First-principles data

Al2RhPt [No. 139] | PBEsol+DMFT | largest local d moment surviving at long times in the paramagnet 0.000 μB | highest instantaneous on-site magnetic moment of the d electrons 1.108 μB | QP mass enhancement 1.037
Ga2Mg6Ca3Sr [No. 160] | PBEsol | volume 26 Å³/atom
Ga3Cu2Ta [No. 123] | PBEsol (remark: doubtful: the cell is unstable against strain in DFT) | elastic modulus C11 210.3 GPa | elastic modulus C12 89.08 GPa | elastic modulus C13 108.5 GPa | elastic modulus C33 149.7 GPa | elastic modulus C44 -48.35 GPa
CdAt2 [No. 122] | r2SCAN | mean clamped-ion dielectric constant 4.731 | directionally averaged long-wavelength refractive index 2.175 | birefringence Δn (ne − no) 0.036
Hf2Se4IBr3 [No. 1] | HSE06+D3(BJ) | volume 27 Å³/atom
TaFeCSe2 [No. 156] | BEEF-vdW | elastic modulus C33 17.84 GPa | elastic modulus C44 4.61 GPa | Poisson's ratio (Voigt–Reuss–Hill average) 0.217
HfZnCu2S4 [No. 121] | r2SCAN | E_f -1.0 eV atom⁻¹
Ba2SeS2 [No. 36] | MS1 (remark: doubtful) | harmonic average of the effective mass of holes over crystal directions 0.745 m0
CaSr2O3 [No. 164] | LDA | elastic modulus C13 69.45 GPa | elastic modulus C33 195.9 GPa | elastic modulus C44 75.97 GPa | Poisson's ratio (Voigt–Reuss–Hill average) 0.243 | polycrystalline longitudinal sound velocity 6.488 km s⁻¹ | polycrystalline shear wave velocity 3.780 km s⁻¹
Ga2Mg2CaN4 [No. 8], on the lattice of CaMg2Al2N4 | r2SCAN | ⟨dNN⟩ 2.007 Å | ⟨dNN⟩ (Ga site, 4-fold coordination) 1.944 Å
Pb2ZnBeSb3P [No. 1] | PET-OMat-S (machine-learned potential) | G_VRH 20.30 GPa | E_VRH 52.72 GPa | Poisson's ratio (Voigt–Reuss–Hill average) 0.299 | polycrystalline longitudinal sound velocity 3.366 km s⁻¹ | polycrystalline shear wave velocity 1.803 km s⁻¹ | Debye characteristic temperature from elastic data 194.2 K
ZnGaInO4 [No. 160], +3% shear strain between [0001] and [11-20] | PBEsol | calculated Eg^dir 1.199 eV [experiment: unstrained ZnGaInO4 (R-3m): band gap = 3.27 eV (powder, optical gap)]
Ga2MgSiN4 [No. 121], at 9 GPa | GW (G0W0 from r2SCAN) | calculated Eg 4.9 eV
NbLuSi [No. 129], on the lattice of YNbSi | PBEsol | minimum optical phonon frequency ω_min at the Γ point (imaginary modes negative) 88.65 cm-1
PtRhCu6 [P4/mmm] | PBEsol | elastic modulus C33 229.6 GPa | elastic modulus C44 95.55 GPa | Poisson's ratio (Voigt–Reuss–Hill average) 0.371 | polycrystalline longitudinal sound velocity 4.837 km s⁻¹ | polycrystalline shear wave velocity 2.193 km s⁻¹ | Debye characteristic temperature from elastic data 320.1 K
Si4As7N [No. 146] | PBEsol | E_f 0.1 eV atom⁻¹
Mg5Ni [P4/mmm] | optB88-vdW | calculated Eg 0.0 eV
Mo2Si2C [P63/mmc] | PET-OMAD-S (machine-learned potential) (remark: without LO-TO splitting) | highest phonon wavenumber at q = 0 (without LO–TO splitting) 635 cm-1
Pd4La2MgLi3 [No. 21] | r2SCAN+SOC | E_f -0.6 eV atom⁻¹
Al8Au3Pt [No. 221] | LAK | E_f -0.5 eV atom⁻¹
CuTi4 [No. 139] | HSE06 | density of states N(E) averaged over approximately EF ± 0.2 eV 0.721 states/eV per atom
SnHg4Se3Te2 [No. 160] | r2SCAN | E_f -0.2 eV atom⁻¹
InAl6Sb3As4 [C2/m], at 2 GPa | HSEsol | volume 20 Å³/atom
AuRb4Cl3 [No. 221] | PBEsol (remark: without LO-TO splitting) | highest phonon wavenumber at q = 0 (without LO–TO splitting) 110 cm-1